crystal; space group; system; method; remark; result; lab value
Cu2O4SnZn; C2/m; substitutional cadmium impurity at the zinc site (CdZn), 1-in-4 replacement; HSE; -; "computed widest gap near the Fermi level 1.735 eV; computed gap between filled and empty levels 1.735 eV"; -
MgO2; Pa-3; Ta substituting for Mg, 1 in 8; GGA-PBEsol; doubtful: the cell isn't fully relaxed; "computed widest gap near the Fermi level 1.602 eV; computed gap between filled and empty levels 0.860 eV"; MgO2 (Pa-3): optical gap = 4.41 eV (nanostructure, UV-Vis absorption)
SnPt3S4Se4; P-3m1; -; HSE06+D3(BJ); -; "computed widest gap near the Fermi level 0.910 eV; computed gap between filled and empty levels 0.910 eV"; -
BaCsH6Ir; F-43m; neutral interstitial barium (Ba_i), 72-site supercell; HSE; -; "computed widest gap near the Fermi level 3.671 eV; net spin moment of the cell 2 μB; largest spin moment on one atom 0.092 μB"; -
ordered Ba0.25Ca0.75Se; P4/mmm; -; TM; -; "computed widest gap near the Fermi level 2.017 eV; computed gap between filled and empty levels 2.017 eV"; -
Al3As3Ga4P4; Imm2; neutral arsenic-on-aluminum antisite (AsAl) (site 1 of 3), 28-site supercell; HSE; -; "computed widest gap near the Fermi level 0.211 eV; computed gap between filled and empty levels 0.000 eV"; -
Mg23MnB8N24; I4mm; -; GGA-PBEsol; -; "computed widest gap near the Fermi level 0.201 eV; computed gap between filled and empty levels 0.201 eV"; -
Cu2FeSiSe4; Fmm2; -; HSE; -; "computed widest gap near the Fermi level 2.021 eV; computed gap between filled and empty levels 2.021 eV; largest spin moment on one atom 3.580 μB"; -
Al2InP3; P3m1; substitutional zinc impurity at the aluminum site (ZnAl) (site 4 of 4), 1-in-16 replacement; SCAN+rVV10; doubtful: the moment doesn't fit the electron count, so bands are partly filled on this k-mesh; "computed widest gap near the Fermi level 1.518 eV; computed gap between filled and empty levels 0.000 eV"; -
In3N6Sc2Y; P4/mmm; neutral indium monovacancy (VIn) (site 2 of 2), 48-site supercell; HSE; doubtful: the moment doesn't fit the electron count, so bands are partly filled on this k-mesh; "computed widest gap near the Fermi level 0.504 eV; computed gap between filled and empty levels 0.000 eV; net spin moment of the cell 1.75 μB; largest spin moment on one atom 0.236 μB"; -
CsIO6Pd; P312; -; GGA-PBEsol; -; "computed widest gap near the Fermi level 1.678 eV; computed gap between filled and empty levels 1.678 eV"; -
chalcopyrite silver gallium selenide; -; substitutional indium impurity at the gallium site (InGa), 1-in-8 replacement; r2SCAN+rVV10; -; "computed widest gap near the Fermi level 0.742 eV; computed gap between filled and empty levels 0.742 eV"; undoped AgGaSe2 (I-42d): band gap = 1.8 eV (powder, optical band gap)
beta-gallium(II) sulfide; P6_3/mmc; substitutional tin impurity at the gallium site (SnGa), 1-in-16 replacement; r2SCAN+D3(BJ); -; "computed widest gap near the Fermi level 1.521 eV; computed gap between filled and empty levels 0.000 eV"; undoped GaS (P63/mmc): band gap = 2.5 eV
iron vanadate (FeVO4); Imma; -; HSE; -; "computed widest gap near the Fermi level 2.238 eV; computed gap between filled and empty levels 2.238 eV; largest spin moment on one atom 4.101 μB"; "FeVO4 (P-1): ordered moment = 4.51 μB (for Fe, the largest of three sites, along the ellipse's major axis, at 2 K, by neutron diffraction); FeVO4 (phase I, P-1): band gap = 2.1 eV"
CuF6Rh; R-3; substitutional bismuth impurity at the rhodium site (BiRh), 1-in-4 replacement; HSE; doubtful; computed widest gap near the Fermi level 1.552 eV; -
Sc7AlN8; Pmmm; neutral N vacancy (site 4 of 4), 32-atom cell; AM05; -; "computed widest gap near the Fermi level 0.219 eV; computed gap between filled and empty levels 0.000 eV"; -